First-principles data

rubidium tetrachloroaurate(III) (RbAuCl<sub>4</sub>) (C2/c, monoclinic), on the r2SCAN+rVV10 structure / r²SCAN+rVV10 with independent particles and HSE06's gap, where absorption reaches 1 per μm / computed optical energy gap 3.22 eV; vs experimental value: optical gap 2.37 eV (layered ABX4 type, monoclinic, powder absorption spectroscopy)
rock-salt silver monochloride, on the r2SCAN structure / r²SCAN with independent particles and HSE06's gap, where absorption reaches 1 per μm (remark: by direct transitions alone, 2.12 eV above the indirect gap) / computed optical energy gap 4.53 eV; vs experimental value: band gap 3.2 eV (rock-salt, 300 K, indirect)